formula & symmetry & case & theory & remark & ω$_{max}$(Γ) [cm⁻¹] & observed \\
\hline
orthorhombic InCuSSe & I2$_{1}$2$_{1}$2$_{1}$ & under uniaxial strain of -2.25% in the [001] direction & DFT-LDA & without LO-TO splitting & 311 & - \\
tetragonal LaSb$_{2}$O$_{4}$I & P4/mmm & - & GGA-PBEsol & without LO-TO splitting & 500 & - \\
sinoite (Si$_{2}$N$_{2}$O) & - & -3% isotropic strain within the (010) plane & r²SCAN & without LO-TO splitting & 1118 & - \\
LaLuZrGa2 & I-4m2 & at 2 GPa & HSE & without LO-TO splitting & 220 & - \\
tetragonal Al$_{4}$NAs$_{2}$Sb & I-4 & - & GGA-PBEsol & without LO-TO splitting & 555 & - \\
cubic BiFePbSrO$_{6}$ & F-43m & - & HSE & not the ground state; doubtful; without LO-TO splitting & 754 & - \\
Li2ZnGeTe4 & I-42m & - & GGA-PBEsol & without LO-TO splitting & 351 & - \\
ScBiS3 & R3c & -0.8% uniaxial strain along [1-100] & GGA-PBEsol & without LO-TO splitting & 337 & - \\
beta-InSe & - & - & rVV10 & without LO-TO splitting & 211 & highest zone-centre phonon = 227 cm⁻¹ (micro-Raman at room temperature) \\
orthorhombic NbRbSe$_{3}$ & Cmc2$_{1}$ & +1% isotropic strain within the (001) plane & r²SCAN & without LO-TO splitting & 325 & - \\
Cr2AlB & P63/mmc & -0.8% uniaxial strain along [11-20] & r²SCAN & without LO-TO splitting & 724 & - \\
hexagonal Rh$_{3}$ScB$_{2}$ & P6/mmm & - & SOGGA & without LO-TO splitting & 671 & - \\
InBi2O4Br & P4/mmm & - & MACE-MPA-0 (machine-learned potential) & without LO-TO splitting & 533 & - \\
hexagonal In$_{3}$Pd$_{2}$Mg & P6/mmm & - & vdW-DF-C09 & without LO-TO splitting & 251 & - \\
chalcopyrite AgInSe2 & I-42d & - & PET-OMat-S (machine-learned potential) & without LO-TO splitting & 192 & highest zone-centre phonon = 219 cm⁻¹ (single crystal, polarised far-infrared reflectivity at room temperature) \\
orthorhombic SnGe$_{3}$Si$_{6}$ & Imm2 & -1.5% isotropic strain within the (100) plane & PET-MAD-S 1.6 (machine-learned potential) & without LO-TO splitting & 503 & - \\
hexagonal Ni$_{3}$SrSi$_{2}$ & P6/mmm & - & GGA-PBEsol & without LO-TO splitting & 371 & - \\
tetragonal Ga$_{2}$Pb$_{3}$O$_{6}$ & I4/mmm & - & DFT-LDA & without LO-TO splitting & 587 & - \\
cubic V$_{2}$CaO$_{4}$ & Fd-3m & - & PET-OMat-S (machine-learned potential) & without LO-TO splitting & 634 & - \\
L12 MnPt3 & Pm-3m & - & r²SCAN & without LO-TO splitting & 208 & - \\
orthorhombic Mo$_{4}$NbSi & Amm2 & under uniaxial strain of +2% in the [001] direction & PET-OMat-S (machine-learned potential) & without LO-TO splitting & 283 & - \\
rhombohedral Pb$_{4}$Sn$_{5}$Si & R3m & - & GGA-PBEsol & without LO-TO splitting & 300 & - \\
hexagonal ZnLuLi & P-62m & - & SevenNet-l3i5 (machine-learned potential) & without LO-TO splitting & 427 & - \\
monoclinic Al$_{2}$Te$_{3}$ & Cc & at 2 GPa & GGA-PBEsol & without LO-TO splitting & 363 & - \\